{"compound": "tetragonal Au2CaF12", "space_group": "#115", "method": "r2SCAN+rVV10", "density [g cm⁻³]": 4.70, "energy relative to competing phases [meV/atom]": 34, "cohesive energy per atom [eV/atom]": 3.03}
{"compound": "triclinic C6H8O4Se2", "space_group": "#2", "method": "r2SCAN+rVV10", "mean atomic volume [Å3/atom]": 11.2}
{"compound": "triclinic Re3Se4Cl", "space_group": "#2", "method": "HSE", "calculated direct band gap [eV]": 1.91}
{"compound": "cubic RuLi3O4", "space_group": "#217", "method": "r²SCAN", "largest altermagnetic band splitting [eV]": 0.15, "avg. altermagnetic splitting ΔE_avg [eV]": 0.034, "energy gain of the most stable altermagnetic configuration over the lowest non-altermagnetic one [meV per magnetic atom]": 3.0}
{"compound": "rhombohedral Zr3K2H14", "space_group": "#166", "method": "GGA-PBE", "net spin moment [Bohr magnetons per atom]": 0.00}
{"compound": "rhombohedral SbI3", "space_group": "#148", "method": "rev-vdW-DF2", "mean atomic volume [Å3/atom]": 41.1, "experiment": "volume = 42.20 Å³/atom (diffraction)"}
{"compound": "tetragonal Nb2CeCsO7", "space_group": "#123", "method": "r²SCAN", "enthalpy of formation [eV/atom]": -3.07}
{"compound": "monoclinic Ti2HfKO6", "space_group": "#4", "method": "r2SCAN+U", "remark": "the magnetic order is undecided", "maximum atomic magnetic moment μ_max [μB]": 0.62, "saturation magnetic polarisation Js [T]": 0.00, "energy of the lowest non-ferromagnetic order relative to the ferromagnetic state [meV per magnetic atom]": 0.0}